Q: What does HISS give for the (100) face of BaCaCdAs2 (barium calcium cadmium arsenide) in Cmc21, No. 36 (8.8 Å slab)?
A: The theoretical E_gap is 1.37 eV.

Task: estimate the optPBE-vdW result for the (10-10) face of YPd2ZnGa2 intermetallic in P-3m1, No. 164 (11.0 Å slab).
Answer: theoretical E_gap 0.00 eV

Task: estimate the HSE06 result for a (010) surface slab of Co2Ge3 (cobalt germanide) (≈10 Å thick, Ge → Si substitution at the outermost Ge sites).
Answer: theoretical E_gap 0.00 eV

Q: What does r²SCAN give for TiPd4Al3 intermetallic in R-3m, No. 166?
A: The theoretical E_gap is 0.00 eV.

Q: What does HSE06 give for a (100) surface slab of Co2PtNi3Al6 intermetallic (thickness ≈ 12 Å, indexed as {102} in the underlying tetragonal cell, Ir substituted for the outermost Co)?
A: The theoretical E_gap is 0.00 eV.

Q: What does evGW0@r2SCAN give for AgAl4InSe8 (silver aluminum indium selenide) in P-42m, No. 111?
A: The theoretical E_gap is 2.11 eV.

Task: estimate the HSE06 result for a (11-20) surface slab of Co3Cu intermetallic (~7 Å slab cut parallel to {110} of the cubic parent structure, with Pt occupying the outermost Cu sites).
Answer: theoretical E_gap 0.00 eV

Q: What does r2SCAN+D3(BJ) give for a two-dimensional (2D) nanosheet of ZrSn4S2Se8 in Cm, No. 8 (number of layers: 1)?
A: The theoretical E_gap is 0.59 eV.

Task: estimate the HISS result for AuBi intermetallic in Fddd, No. 70.
Answer: theoretical E_gap 0.00 eV

Task: estimate the revM06 result for Ag2ZnSnS4 in Pmc21.
Answer: theoretical E_gap 2.76 eV

Task: estimate the HSEsol result for Mg2ZnTe3 (magnesium zinc telluride) in Cc, No. 9.
Answer: theoretical E_gap 2.75 eV

Task: estimate the r²SCAN result for the In4AlP2Sb3 (100) surface in C2, No. 5 (14.6 Å slab).
Answer: theoretical E_gap 1.07 eV

Task: estimate the HISS result for BaZnO2 in Pna21.
Answer: theoretical E_gap 4.56 eV

Task: estimate the HSE06 result for the columbite-type SnO2 (110) surface (3.7 Å slab).
Answer: theoretical E_gap 3.55 eV
When SnO2 (Pbcn) is measured, the band gap is 3.74 eV (film, optical transmission).

Task: estimate the SOGGA result for Zn4STe3 in I-42m, No. 121 (remark: doubtful: the result may owe much to the strain of another method's geometry).
Answer: theoretical E_gap 1.12 eV

Q: What does LDA give for the (110) face of Li2CaI4 (lithium calcium iodide) in C2/m, No. 12 (13.0 Å slab)?
A: The theoretical E_gap is 3.69 eV.